Simulation summary

At the PET-OMat-S+D3(BJ) (machine-learned potential) level, monoclinic AgRbS3 (space group No. 15) shows a formation energy of -0.51 eV per atom.

At the SCAN level, rhombohedral Ti2Se3 (space group No. 148) (remark: doubtful: it includes the strain energy of another functional's geometry) shows a formation energy of -1.32 eV per atom.

According to HSE06, tetragonal W3CrTa4N4 (space group No. 107) has a formation energy of -0.72 eV per atom.

At the HSE06 level, tetragonal NiY5Se4 (space group No. 87) (remark: doubtful: it includes the strain energy of another functional's geometry) shows a formation energy of -1.69 eV per atom.

According to PBEsol, tetragonal Ag2BaGe2 (space group No. 139) has a formation energy of -0.38 eV per atom.

According to r2SCAN, orthorhombic PtCs2Cl2Br2 (space group No. 25) has a formation energy of -1.54 eV per atom.

According to PBEsol, monoclinic GaBAl3N5 (space group No. 8) has a formation energy of -1.14 eV per atom.

At the SevenNet-l3i5 (machine-learned potential) level, tetragonal Sc2KRbAs2O (space group No. 107) shows a formation energy of -1.49 eV per atom.

At the OFR2 level, ZrTi6SnSi3 (space group R3m) shows a formation energy of -0.59 eV per atom.

At the r2SCAN level, orthorhombic Cu4AuAgI4Br4 (space group No. 44) shows a formation energy of -0.39 eV per atom.

At the SOGGA level, tetragonal Pt5Y4Ca (space group No. 123) (remark: doubtful: it includes the strain energy of another functional's geometry) shows a formation energy of -1.03 eV per atom.

According to r2SCAN, monoclinic NaSO2 (space group No. 13) (remark: doubtful: it includes the strain energy of another functional's geometry) has a formation energy of -1.59 eV per atom. Measurements on it find a formation enthalpy of -1232 kJ/mol for Na2S2O4 (298.15 K, evaluated thermochemical data).

According to MACE-MPA-0 (machine-learned potential), Sn4GeSe5 (space group I4) has a formation energy of -0.39 eV per atom.

According to r2SCAN, orthorhombic TaYO4 (space group No. 31) has a formation energy of -3.34 eV per atom. As measured, TaYO4 (M' monoclinic, P2/c) has a formation enthalpy of -2067 kJ/mol (powder, 298 K, oxide melt solution calorimetry with literature oxide enthalpies).

According to HSE06, tetragonal CuIrMg4 (space group No. 123) (remark: doubtful: it includes the strain energy of another functional's geometry) has a formation energy of -0.23 eV per atom.

According to r2SCAN+SOC, tetragonal BiAu3Mg2 (space group No. 123) (remark: doubtful: it includes the strain energy of another functional's geometry) has a formation energy of -0.34 eV per atom.

According to r2SCAN, triclinic V3HfTa4C6 (space group No. 1) has a formation energy of -0.73 eV per atom.

According to BEEF-vdW, tetragonal PtNi2CuTi8 (space group No. 139) has a formation energy of -0.35 eV per atom.

At the HSE06 level, tetragonal Ru3NbGe2 (space group No. 123) (remark: doubtful: it includes the strain energy of another functional's geometry) shows a formation energy of -0.41 eV per atom.

At the PET-OMAD-S (machine-learned potential) level, monoclinic GaAl3AsP2Bi (space group No. 8) shows a formation energy of -0.26 eV per atom.

According to LDA, orthorhombic ordered Ga0.75Al0.25Sb0.75As0.25 (space group No. 38) (remark: doubtful: it includes the strain energy of another functional's geometry) has a formation energy of -0.13 eV per atom.

According to SCAN, ScInAl4N6 (space group Cm) (remark: doubtful: it includes the strain energy of another functional's geometry) has a formation energy of -1.38 eV per atom.

According to PBEsol, Mg3AlSc2Cd2 (space group Immm) has a formation energy of -0.23 eV per atom.

At the MACE-MPA-0 (machine-learned potential) level, CsAgO (space group I4/mmm) shows a formation energy of -0.87 eV per atom.

According to PBEsol, tetragonal RuTa8 (space group No. 139) has a formation energy of -0.13 eV per atom.

According to r2SCAN, TaW2Mo8 (space group C2/m) has a formation energy of -0.05 eV per atom.

According to r2SCAN+D3(BJ), In4GaAs4Sb (space group Imm2) has a formation energy of -0.31 eV per atom.

At the TM level, Hg6Cd2SeS3Te4 (space group Pm) (remark: doubtful: it includes the strain energy of another functional's geometry) shows a formation energy of -0.16 eV per atom.

According to HSE06, CaZn2GaAl (space group I-4m2) (remark: doubtful: it includes the strain energy of another functional's geometry) has a formation energy of -0.30 eV per atom.

At the PBEsol level, orthorhombic In5GaP3Sb3 (space group No. 25) shows a formation energy of -0.12 eV per atom.

According to r2SCAN+D3(BJ), a nanosheet of orthorhombic TiGeTe4 (space group No. 36) (1 layer) has a formation energy of -0.34 eV per atom.

At the MACE-MPA-0 (machine-learned potential) level, monoclinic Bi6Sn3SbAs2 (space group No. 12) shows a formation energy of 0.07 eV per atom.